Task: estimate the HSE result for GaAlIn2PAs3 (space group #25).
Answer: volume 24.9 Å³ per atom

Task: estimate the HISS result for CaAg$_{2}$P (space group Cm).
Answer: volume 22.8 Å³ per atom

Q: What does CHGNet 0.3.0 (machine-learned potential) give for NaLiH4O2BrI (space group Pm) (at 4 GPa)?
A: The volume is 13.7 Å³ per atom.

Q: What does HISS give for NaAgAl$_{2}$S$_{4}$ (space group I$\bar{4}$) (-1% biaxial strain in the (001) plane)?
A: The volume is 21.8 Å³ per atom.

Task: estimate the r²SCAN result for Ti$_{6}$In$_{2}$O (space group P4/mmm).
Answer: volume 16.1 Å³ per atom

Q: What does r2SCAN+D3(BJ) give for silicon ditelluride (space group C2/c)?
A: The volume is 34.8 Å³ per atom.

Task: estimate the GGA-PBEsol result for HfZrBi2S2 (space group Imm2).
Answer: volume 22.7 Å³ per atom

Task: estimate the HSE12 result for Ba2F5 (space group Ibam).
Answer: volume 17.0 Å³ per atom

Q: What does MACE-MPA-0 (machine-learned potential) give for Ca$_{2}$TaO$_{3}$ (space group C2/m)?
A: The volume is 12.7 Å³ per atom.

Task: estimate the r²SCAN result for Rh$_{2}$PtAl$_{3}$ (space group P4/mmm).
Answer: volume 13.6 Å³ per atom

Q: What does r²SCAN give for CsSrCl3 (space group P4/mbm)?
A: The volume is 35.6 Å³ per atom.

Task: estimate the r²SCAN result for Zr$_{4}$MgSn (space group I422).
Answer: volume 22.7 Å³ per atom

Task: estimate the r2SCAN+D3(BJ) result for LaBiRuAlO$_{6}$ (space group R3).
Answer: volume 11.6 Å³ per atom

Q: What does PET-MAD-S 1.6+D3(BJ) (machine-learned potential) give for Ga$_{3}$PAs$_{2}$ (space group I$\bar{4}$m2) (+1.2% biaxial strain in the (001) plane)?
A: The volume is 21.9 Å³ per atom.

Q: What does TM give for NbTi2InB (space group P4/mmm)?
A: The volume is 16.2 Å³ per atom.

Q: What does GGA-PBEsol give for LuMoO$_{4}$Cl (space group P$\bar{1}$) (+1% biaxial strain in the (001) plane)?
A: The volume is 16.7 Å³ per atom.

Experimentally, unstrained PdSe2 (Pbca) has a volume of 21.20 Å³/atom (diffraction).
Task: estimate the optB88-vdW result for palladium diselenide (space group P2$_{1}$/c) (-1% biaxial strain in the (001) plane).
Answer: volume 22.5 Å³ per atom

Task: estimate the r²SCAN result for FeHfSb$_{2}$ (space group P$\bar{3}$m1).
Answer: volume 20.6 Å³ per atom

Task: estimate the r²SCAN result for LiMgPtAs (space group F$\bar{4}$3m).
Answer: volume 15.3 Å³ per atom

As measured, unstrained SiS2 (Ibam) has a volume of 24.65 Å³/atom (diffraction).
Q: What does LDA give for orthorhombic silicon disulfide (+3% uniaxial strain along [100]) (remark: doubtful: it relaxed to a cell whose proportions differ from the given one's by over 8%)?
A: The volume is 22.6 Å³ per atom.

Task: estimate the MS0 result for Hf2WNi (space group P4/mmm).
Answer: volume 16.7 Å³ per atom

Q: What does GGA-PBEsol give for Zn$_{4}$SnGe$_{3}$N$_{8}$ (space group P1)?
A: The volume is 11.8 Å³ per atom.

Q: What does PET-OMAD-S (machine-learned potential) give for Nb$_{5}$Ta (space group C2/m)?
A: The volume is 17.6 Å³ per atom.

Task: estimate the EAM (force field) result for TiCu$_{2}$ (space group P6/mmm).
Answer: volume 14.0 Å³ per atom